Simulation summary

| Formula | Space group | Case | expt. | Method | Remark | Result |
|---|---|---|---|---|---|---|
| Fr4ZnAsP | R3m | - | - | PET-MAD-S 1.6 (machine-learned potential) | - | bulk modulus K 16 GPa |
| TaCo2Ru | P4/mmm | - | - | LDA | - | atomic volume 12.3 Å³/atom |
| AuGeP2 | I-42d | in the unit cell of CuGeP2 | - | WC | - | density of electronic states g(E) within roughly 0.2 eV on either side of the Fermi level 0.456 states/eV per atom |
| Sc2AsPS8 | P1 | - | - | HSE06+D3(BJ) | - | highest zone-center phonon frequency of the computed cell 620.0 cm⁻¹; E_mix (ref. ScPS4 and ScAsS4, both P-1) 2.614 meV per atom |
| TiCu3 | Pmmn | - | - | PBEsol | - | lowest Γ-point phonon frequency excluding acoustic modes (imaginary reported as negative) 117.7 cm⁻¹ |
| Mg2Zn3CdSe4Te2 | P1 | - | - | r2SCAN | without LO-TO splitting | highest optical phonon frequency at Γ 289 cm⁻¹ |
| ordered CdSe0.25S0.75 | Amm2 | - | - | GAM | - | highest zone-center phonon frequency of the computed cell 271.9 cm⁻¹; E_mix (ref. CdS and CdSe, both P42/mnm) 7.436 meV per atom |
| Pt4NiHg | P4/mmm | - | - | HSE06 | - | density of electronic states g(E) within roughly 0.4 eV on either side of the Fermi level 0.424 states/eV per atom; spin polarization ratio near the Fermi energy -13.78 %; max. atomic spin moment ms 1.356 Bohr magnetons |
| 2H-SnS2 | P-3m1 | +3% shear strain between [11-20] and [1-100] | unstrained SnS2 (P-3m1): optical gap = 2.29 eV (300 K, piezoreflectance) | vdW-DF-C09 | - | calculated band-gap energy 0.73 eV |
| LaPdGe | P6_3/mmc | - | - | MACE-MPA-0 (machine-learned potential) | - | enthalpy of formation -0.95 eV/atom |
| Pb3CdTe4 | Pmmm | biaxially strained by +1% in the (001) plane | - | PET-OMAD-S (machine-learned potential) | without LO-TO splitting | highest optical phonon frequency at Γ 112 cm⁻¹ |
| Rb2PdF2Cl2 | Pmm2 | - | - | PET-MAD-S 1.6 (machine-learned potential) | without LO-TO splitting | highest optical phonon frequency at Γ 438 cm⁻¹ |
| Li2CuGaF6 | C2/m | - | - | r2SCAN+D4 | - | me* 0.83 m₀ |
| ordered InP0.875As0.125 | F-43m | - | - | PBEsol | - | directionally averaged hole effective mass (harmonic mean) 0.090 m₀; arithmetic mean of the Voigt and Reuss shear moduli 31.56 GPa; Young's modulus E in the Hill approximation 81.54 GPa; elastic stiffness constant C11 92.69 GPa; elastic stiffness constant C12 51.67 GPa |
| BaSrScNbO6 | Cm | - | - | MACE-MPA-0+D3(BJ) (machine-learned potential) | without LO-TO splitting | highest optical phonon frequency at Γ 783 cm⁻¹ |
| Sr2HfS4 | I4/mmm | - | - | LDA | - | lowest Γ-point phonon frequency excluding acoustic modes (imaginary reported as negative) -79.56 cm⁻¹ |
| BaCrNiAs2 | I-4m2 | +3.6% biaxial strain in the (100) plane, other dimensions held | - | PBEsol+DMFT | - | calculated band-gap energy 0.00 eV |
| Sr2RhZn | R3m | - | - | PBEsol | without LO-TO splitting | highest optical phonon frequency at Γ 218 cm⁻¹ |
| Mg2Al2S2Se3 | P-3m1 | - | - | r2SCAN+D3(BJ)-ATM | - | calculated direct band gap 2.146 eV |
| NbHfS4 | P-6m2 | - | - | MS-B86bl | doubtful: it includes the strain energy of another functional's geometry | enthalpy of formation -1.11 eV/atom |
| ordered Sc0.6In0.2Ga0.2N | Imm2 | - | - | PBEsol | doubtful | me* 0.44 m₀ |
| InHgBi2P2 | Pm | in the unit cell of InHgBi2As2 | - | PBEsol | - | density of electronic states g(E) within roughly 0.2 eV on either side of the Fermi level 0.440 states/eV per atom |
| Sc2AsBi | P6_3/mmc | at a pressure of 1.5 GPa | - | LDA | - | atomic volume 21.8 Å³/atom |
| Hf2VRh9 | P-3m1 | - | - | r2SCAN | - | density of electronic states g(E) within roughly 0.4 eV on either side of the Fermi level 0.760 states/eV per atom; highest zone-center phonon frequency of the computed cell 251.6 cm⁻¹; E_mix (ref. VRh3 and HfRh3, both Pm-3m) 9.130 meV per atom |
| ZrNb2AlC2 | P6_3/mmc | - | - | HSE06 | - | density of electronic states g(E) within roughly 0.4 eV on either side of the Fermi level 0.244 states/eV per atom |
| ZrMoC2 | R3m | - | - | r2SCAN | - | calculated density 7.514 g/cm3; mean nearest-neighbour distance 2.219 angstrom; length of lattice vector a 3.138 angstrom; cell length c 16.42 angstrom; avg. NN distance at the Zr site (6 neighbors) 2.330 angstrom |
| KGaSiS4 | I-4 | - | - | LDA | - | lowest Γ-point phonon frequency excluding acoustic modes (imaginary reported as negative) 76.69 cm⁻¹ |
| BeZn2Se2Te | P3m1 | - | - | r2SCAN | - | atomic volume 22.7 Å³/atom |
| Sb2SnSe5 | P1 | biaxially strained by -0.8% in the (001) plane | - | HSE06+D3(BJ) | - | calculated band-gap energy 2.10 eV |
| Ba3GaO | Pm-3m | - | - | OFR2 | - | density of electronic states g(E) within roughly 0.2 eV on either side of the Fermi level 0.955 states/eV per atom |
| HgPbS | P3m1 | - | - | PBEsol+D3(BJ) | doubtful: it includes the strain energy of another functional's geometry | enthalpy of formation -0.27 eV/atom |
| ordered CaPd2Si0.5Ge0.5Bi | Amm2 | - | - | HSE06 | - | atomic volume 21.5 Å³/atom |